Crystal, Space group, Case, Functional, Mean atomic volume [Å3/atom], lab value
cadmium chloride, #166, -, PET-MAD-S 1.6+D3(BJ) (machine-learned potential), 24.7, volume = 24.94 Å³/atom (diffraction)
niobium, #229, -, PBE, 18.1, volume = 18.56 Å³/atom (diffraction)
yttrium disilicide, #166, -, PBEsol, 20.4, YSi2 (P6/mmm): volume = 17.53 Å³/atom (diffraction)
CuMo2Ru, #99, -, r2SCAN, 14.2, -
Ge2Si, #141, -, GFN1-xTB (tight binding), 23.6, -
AuLaSn, #186, -, r2SCAN, 26.4, -
ordered Cd0.5Mg0.5Te, #156, -, PBEsol, 33.9, -
anatase (titanium dioxide), -, at 4.5 GPa, GFN1-xTB (tight binding), 9.8, TiO2 (I41/amd) at ambient pressure: volume = 11.36 Å³/atom (diffraction)
α-tantalum hemicarbide, #164, -2.4% biaxial strain parallel to (0001), r2SCAN, 13.3, "unstrained Ta2C (P-3m1): volume = 13.77 Å³/atom (293 K, diffraction)"
antifluorite sodium telluride, -, -2% uniaxial strain parallel to [001], PET-OMat-S (machine-learned potential), 32.6, unstrained Na2Te (Fm-3m): volume = 32.60 Å³/atom (diffraction)
3R-copper indium oxide, -, at 3 GPa, PBEsol, 13.2, CuInO2 (R-3m) at ambient pressure: volume = 13.60 Å³/atom (diffraction)
Ti, Fm-3m, -, LAK, 18.3, Ti (P63/mmc): volume = 17.64 Å³/atom (diffraction)